Simulation summary

* BiB3O6 in C2: HSE06 calculated energy gap 5.19 eV; vs measured: band gap 4.55 eV (single crystal)
* Ti3NiBi2Pb2O12 in P1: r²SCAN+U V/N 13.2 A^3/atom
* ZrFe2Si2 in I4/mmm, (001) surface, sites: 1: RPA, on RPBE's structures (remark: relaxed again to a c axis 11% shorter than its try's) H adsorption energy (RPA) -0.23 eV
* Sc5SiSe4 in I4/m: r2SCAN V/N 20.5 A^3/atom
* Hf3BN2 in Immm: RPBE adsorption energy of atomic hydrogen at the GGA-RPBE level -0.368 eV
* SnNiO3 in R-3: r²SCAN+U maximum local magnetic moment 1.71 Bohr magnetons, magnetization 0.00 T, ferromagnetic stabilization energy relative to the lowest competing magnetic order -2 meV per magnetic atom
* Ag2GeTe2S in Cmc21: r²SCAN+rVV10 V/N 27.4 A^3/atom
* Nb7Ga8PO32 in Cm: r²SCANh calculated energy gap 4.63 eV
* antiperovskite K3OI: r²SCAN+rVV10 calculated density 2.99 g/cm^3, ΔE vs. competing phases -4 meV per atom, cohesive energy (E_coh) 2.85 eV/atom
* CdHg2Te2Se in Cmc21: r²SCAN+rVV10 enthalpy of formation -0.31 eV/atom
* MgSiAsP in Cc: HSE06 calculated energy gap 1.86 eV
* Zr16Pb15AgO48 in R3: r2SCAN total magnetic moment per atom 0.00 μB per atom
* SnS2 in P21/c: HSE06 calculated energy gap 2.50 eV; vs measured: SnS2 (2H): band gap 2.18 eV
* Ni3TeO6 in R3, (0001) surface: r2SCAN surface energy σ 0.95 J/m²
* SnAuCu in I4/mmm, (001) facet, slab: large: r2SCAN Ead of H using r²SCAN 0.32 eV
* AuMgSr in Pnma: r2SCAN calculated density 6.52 g/cm^3, ΔE vs. competing phases -22 meV per atom, cohesive energy (E_coh) 2.93 eV/atom, DOS at EF 0.57 per eV per atom
* ordered Ga0.25Al0.75N in Pm: HSE06 calculated minimum direct band gap 4.93 eV, calculated energy gap including spin-orbit interaction 4.92 eV; vs measured: Ga0.25Al0.75N (alloy, wurtzite, P63mc): band gap 5.25 eV (film, 300 K, deep-UV photoluminescence); Ga0.25Al0.75N (alloy, P63mc): band gap 5.2 eV (film, doped, 295 K, photoluminescence)
* CoY3O6 in R-3, (21-34) facet, against: CdTe: band alignment (HSE06, as a correction to r²SCAN+rVV10) (remark: about 0.6 eV more on a face of like energy) hole barrier height Φh from CdTe (HSE06, most stable facet) 0.24 eV, lowest carrier injection barrier from CdTe calculated with the HSE06 hybrid functional 0.24 eV
* Be2CdTe3 in Cc: r²SCAN+rVV10 K0 53 GPa
* Nb5Pt3 in P63/mcm: r2SCAN (remark: the magnetic order is undecided) total magnetic moment per atom 0.18 μB per atom
* Nb3KO8 in P21/m, start: r²SCAN: G0W0 from r²SCAN lowest direct r2SCAN+G0W0 bandgap 5.55 eV, G₀W₀/r²SCAN gap difference Eg(direct) − Eg(fundamental) 0.08 eV
* Al2MgSiN4 in Pmn21, (100) facet: r2SCAN (remark: from the mean of two faces 0.8 eV apart) semilocal ionization energy 6.12 eV, depth of the conduction band minimum below the vacuum level in semilocal DFT 1.21 eV
* hexagonal GaP, neutral V_Ga, Ga-rich: r2SCAN defect formation energy 4.66 eV
* Be2MgP2 in P-3m1: r²SCAN+rVV10 total magnetic moment per atom 0.00 μB per atom
* BN in F-43m, Co on B's site: the study of a defect (r²SCAN, along one configuration coordinate) defect luminescence FWHM at 300 K 0.58 eV, total Huang-Rhys (HR) factor of the defect centre 3.4
* Bi3AsTe6 in R3m: vdW-DF-cx V/N 32.2 A^3/atom
* InAu in Pnma, (210) facet: RPBE RPBE Ead(CO) 0.00 eV, RPBE Ead(COOH) 0.25 eV, DFT-RPBE adsorption energy of CO relative to that of COOH -0.26 eV
* Sr2SiS4 in Pnma: r2SCAN enthalpy of formation -1.80 eV/atom
* BiScCa in I4/mmm, neutral V_Bi: r²SCAN+rVV10 ΔM_tot per vacancy 1.27 Bohr magnetons
* MoTi4C5 in I4/m: r2SCAN enthalpy of formation -0.82 eV/atom
* Zr3Ho4O12 in P-1: HSE06 (remark: 4f levels left out) calculated energy gap 5.84 eV
* Al7In24YN32 in P1: r²SCANh calculated energy gap 1.43 eV